First-principles data

V4MnNiIrSn [Pmmm] was studied in DFT (r2SCAN), where its volume equals 14.2 Å³/atom.

Within r2SCAN+rVV10, TiSe2 [P-31m] is found to have a bulk modulus of 87 GPa.

AgScIr2O6 [Pnma] was studied in DFT (r2SCAN), where its net moment equals 0.00 μB/atom.

Sr2MoOS3 [P4/mmm] was studied in DFT (r2SCAN), where its calculated band gap equals 0.00 eV.

Within r2SCAN+rVV10, MgMnFeS3 [P4/nmm] is found to have a density of 3.63 g/cm³, an energy above competing phases of 25 meV/atom, a cohesive energy of 4.32 eV/atom and a states at Fermi level of 0.07 per eV per atom.

Fe2(S2)(SO4)2·22H2O [P-1] was studied in r2SCAN+rVV10, where its density equals 1.83 g/cm³, its energy above competing phases equals 28 meV/atom and its cohesive energy equals 3.72 eV/atom.

Within DFT (r2SCAN), Zn3GeO5 [P2] is found to have an energy of formation of -1.67 eV/atom.

Within DFT (r2SCAN), KCd2MnO4(OH)4 [P-1] is found to have a shear modulus of 11 GPa and a Young's modulus of 28 GPa.

Cu3FeSc4O9 [P-6m2] was studied in r2SCAN+U, where its energy of formation equals -2.71 eV/atom.

Within DFT (r2SCAN), PdGa2O5 [R-3m] is found to have an energy of formation of -1.35 eV/atom.

Within r2SCAN+rVV10, BiMoSbSe5 [P1] is found to have a volume of 27.4 Å³/atom.

ReMnGe2 [P6_3/mmc] was studied in DFT (r2SCAN), where its energy of formation equals 0.07 eV/atom.

Ca3(O3)(SeO3)3 [P1] was studied in DFT (r2SCAN), where its density equals 3.28 g/cm³, its energy above competing phases equals 256 meV/atom and its cohesive energy equals 4.22 eV/atom. When Ca3(O3)(SeO3)3 (tetragonal, I41/a) is measured, the density is 3.93 g/cm³.

CuFeO2 [I4_1cd] was studied in r2SCAN+U, where its net moment equals 0.00 μB/atom. Experiment gives CuFeO2 (delafossite, rhombohedral, R-3m) a saturation moment per atom of 1.25 μB (powder, in a saturating field, 8 K, pulsed-field magnetization).

MgMo2O4 [Ima2] was studied in r2SCAN+U, where its energy of formation equals -2.25 eV/atom.

Within DFT (r2SCAN), BiVO4 [P3121] is found to have a calculated least direct gap of 3.23 eV.

Sr3Nb2As4 [C2/c] was studied in DFT (r2SCAN), where its largest atomic moment equals 0.48 μB, its magnetisation equals 0.09 T, its size of the spin polarisation at Fermi level equals 43 % and its lead of parallel spins over the best other order equals 4 meV per magnetic atom.

CrGe [P2_13] (double counting: fixed, bands: r2scan, kelvin: 600) was studied in r2SCAN+DMFT at 600 K with a fixed double counting, where its magnetic ions' share of the states at the poorer edge of the gap by DMFT, taken as 0 if there is no gap or a wide band sets it equals 0.00 %.

Within r2SCAN+rVV10, FeTiAsSe2 [P6_3/mmc] is found to have a largest atomic moment of 1.26 μB, a magnetisation of 0.23 T, a size of the spin polarisation at Fermi level of 41 % and a lead of parallel spins over the best other order of 10 meV per magnetic atom.

Within r2SCAN+rVV10, CsIBr2 [Pnma] is found to have a density of 4.41 g/cm³, an energy above competing phases of -51 meV/atom and a cohesive energy of 2.44 eV/atom. In the lab, CsIBr2 (Pnma) shows a density of 4.25 g/cm³.

B4CN4 [Cm] was studied in r2SCAN+rVV10, where its density equals 2.33 g/cm³, its energy above competing phases equals 40 meV/atom and its cohesive energy equals 6.98 eV/atom.

Within HSEsol, MgCd2ZnTe4 [I-4] is found to have a calculated least direct gap of 2.07 eV, a density of 5.32 g/cm³ and an energy above competing phases of 7 meV/atom.

La2NiSnO6 [P2_1/c] was studied in hybrid DFT (HSE06), where its calculated least direct gap equals 4.81 eV, its density equals 7.10 g/cm³ and its energy above competing phases equals 12 meV/atom.

Within DFT (PBEsol), Ca3Lu2CrFe4C10 [Amm2] is found to have a bulk modulus of 137 GPa.

Within DFT (r2SCAN), a (0 0 1)-oriented Sc2NiCu surface [P4/mmm] (nonmagnetic calculation) is found to have a surface energy of 1.63 J/m2.

CdGa2Bi2Se [P6_3mc] (start: HSE06) was studied in G₀W₀@HSE06 with spin-orbit coupling, where its margin of the class by G0W0 equals 0.05 eV.

AcCoO3 [R-3c] was studied in DFT (r2SCAN), where its energy of formation equals -2.53 eV/atom.

Within DFT (r2SCAN), Rb5ZnGeBr3 [P21/m] is found to have a net moment of 0.00 μB/atom.

Within DFT (r2SCAN), Nd3Co11B4 [P6/mmm] is found to have a volume of 12.2 Å³/atom. In the lab, Nd3Co11B4 (P6/mmm) shows a volume of 12.37 Å³/atom (diffraction).

InZrTaN4 [P4_122] was studied in DFT (r2SCAN), where its volume equals 13.2 Å³/atom.

Within r2SCAN+rVV10, MgRh3Sb4 [P-3m1] (no spin) is found to have an energy of formation of -0.47 eV/atom.

Within the RPA on formation and cohesion (on r2SCAN's orbitals), Ti2TaCN2 [Immm] (remark: from hcp Ti) is found to have a formation energy by the RPA of -1.35 eV per atom.